Calculated properties

DFT (PBE) run on monoclinic MgO3Zn2 (#8), neutral Zn vacancy (site 2 of 4), 36-atom cell, from the pure elements finished: ΔEf = 5.5 eV
DFT (PBEsol) run on ζ-C3Nb4, (11-20)-oriented surface, 6.2 Å film finished: electronic DOS in a window of about ±0.2 eV centered on the Fermi energy = 0.642 states/eV per atom
MACE-MPA-0 (machine-learned potential) run on tetragonal Ag9AuIn2 (#123), Al-on-In substitution, 1 in 4 finished: energy of substitution = 0.0 eV
DFT (PBEsol) run on monoclinic Hg3SeTe4Zn2 (#8), neutral Zn vacancy (next to 3 Se and 1 Te), 30-atom cell finished: average outward movement of the atoms coordinating the defect site = 0.079 angstrom, largest displacement of a host atom = 0.351 angstrom
r2SCAN+D3(BJ) run on rhombohedral Br6CdGe (#146) finished: a-axis length = 6.668 angstrom, lattice constant c = 18.36 angstrom, density = 4.681 g/cc, average nearest-neighbor distance ⟨dNN⟩ = 2.532 angstrom, mean interlayer distance = 6.122 angstrom
CHGNet 0.3.0 (machine-learned potential) run on orthorhombic CrO8Ta2Ti (#44) finished: isotropic shear modulus μ (Hill approximation) = 51.98 GPa, E_VRH = 137.8 GPa, largest normal-mode wavenumber at the simulation cell's Brillouin-zone center = 680.2 cm^-1, Poisson's ratio νH in the Hill approximation = 0.325, aggregate compressional wave velocity VP = 5.319 km s⁻¹, transverse acoustic velocity vT in polycrystalline form = 2.707 km s⁻¹
DFT-LDA run on In2AlPSb2 (P3m1) finished: electronic DOS in a window of about ±0.2 eV centered on the Fermi energy = 0.066 states/eV per atom
DFT (PBE) run on orthorhombic Si4TiZr (#22), (110)-oriented surface, 4.3 Å film (remark: doubtful) finished: electronic DOS in a window of about ±0.2 eV centered on the Fermi energy = 0.433 states/eV per atom
DFT (PBEsol) run on tetragonal Ge2PbSi (#115) finished: a-axis length = 4.153 angstrom, lattice constant c = 5.999 angstrom
PBE0@PBE run on tetragonal MgO2Zn (#123), (110)-oriented surface, 10.7 Å film (remark: doubtful: the step to a band edge, which was taken from another method's bands, may not hold here) finished: computed band gap = 3.6 eV [experiment: MgO2Zn (alloy, P63mc): band gap = 4.5 eV (film)]
PBE+D3(BJ) run on monoclinic HfS6Sn2 (#12), sheet, 1 layer finished: cleaving energy = 0.3 J m⁻²
DFT (PBE) run on orthorhombic Au2CdGe2Na (#44), (100)-oriented surface, 6.4 Å film (remark: doubtful) finished: electronic DOS in a window of about ±0.2 eV centered on the Fermi energy = 0.227 states/eV per atom
HSE06@PBE run on S2SeZr, Hf-on-Zr substitution (next to 4 S and 4 Se) in a sheet, 1 in 8 (remark: doubtful) finished: CBM depth below vacuum = 4.3 eV
DFT (PBE) run on GeSi2N4 (Cc), neutral Si-on-Ge antisite, 28-atom cell, from the pure elements (remark: doubtful: it includes the strain energy of another functional's geometry) finished: ΔEf = -2.6 eV
DFT (PBEsol) run on Pb4SSe3 (P4/mmm), (110) surface, 12.1 Å film finished: average nearest-neighbor distance ⟨dNN⟩ = 2.816 angstrom, film thickness (nucleus to nucleus) = 9.026 angstrom, shortest interatomic distance = 2.702 angstrom
PBE0@PBE run on Hf2Se3S (Cm) finished: computed band gap = 1.8 eV [experiment: Hf2Se3S (alloy, P-3m1): band gap = 1.35 eV (300 K, optical absorption edge)]
DFT (PBEsol) run on triclinic MnSb4 (#2) finished: density = 6.952 g/cc, average nearest-neighbor distance ⟨dNN⟩ = 2.574 angstrom, a-axis length = 4.054 angstrom, cell parameter along the b axis = 5.724 angstrom, lattice constant c = 6.269 angstrom, mean bond length at the Mn site for 6-fold coordination = 2.597 angstrom
r2SCAN+D3(BJ) run on monoclinic BiS3Sb (#8), sheet, 1 layer finished: hole effective mass mh* harmonically averaged over directions = 1.411 m0
DFT (PBE) run on LiAg3Pd2H4 (Amm2), (010) surface, 9.2 Å film finished: electronic DOS in a window of about ±0.2 eV centered on the Fermi energy = 0.134 states/eV per atom
DFT-LDA run on rhombohedral Cd6Se5Te (#146), Hg-on-Cd substitution (site 3 of 4), 1 in 12 finished: a-axis length = 7.465 angstrom, lattice constant c = 21.14 angstrom, ⟨d⟩ from the doped site to its 4 NNs = 2.674 angstrom, ΔV_atom/V_atom = 0.199 %
SevenNet-l3i5 (machine-learned potential) run on trigonal As6Ga5In (#157) finished: atomic volume = 25 Å3/atom
r2SCAN+rVV10 run on C14 TaCo2 (P63/mmc) finished: electronic DOS in a window of about ±0.4 eV centered on the Fermi energy = 1.270 states/eV per atom, spin polarization around the Fermi energy = -14.88 %, largest on-site spin moment = 1.664 μB
PBE+D3(BJ) run on monoclinic Hf3S8Zr (#10), sheet, 1 layer finished: cleaving energy = 0.4 J m⁻²
DFT (PBE) run on monoclinic AgClInP (#8), Mg-on-In substitution, under +4.5% of biaxial strain in the (10-10) plane (on the ordered crystal's own axes), 11.1% Mg finished: a-axis length = 7.004 angstrom, cell parameter along the b axis = 4.401 angstrom, lattice constant c = 7.404 angstrom, ⟨d⟩ from the doped site to its 4 NNs = 2.532 angstrom, ΔV_atom/V_atom = -2.156 %